Task: estimate the r2SCAN+U ΔSCF, scaled to measurement result for Rb2GdScO4 (No. 13).
Answer: predicted lowest Ce³⁺ 4f → 5d excitation energy 2.03 eV

Q: What does r2SCAN+U ΔSCF, scaled to measurement give for Li3SrCaPN4 (No. 11) (remark: in a strongly distorted host)?
A: The predicted lowest Ce³⁺ 4f → 5d excitation energy is 1.71 eV.

Task: estimate the PBEsol ΔSCF, scaled to measurement result for CaMgPO3N (No. 62).
Answer: predicted lowest Ce³⁺ 4f → 5d excitation energy 3.51 eV

Task: estimate the PBEsol ΔSCF, scaled to measurement result for CaLaAlSiN4 (No. 82).
Answer: predicted lowest Ce³⁺ 4f → 5d excitation energy 2.55 eV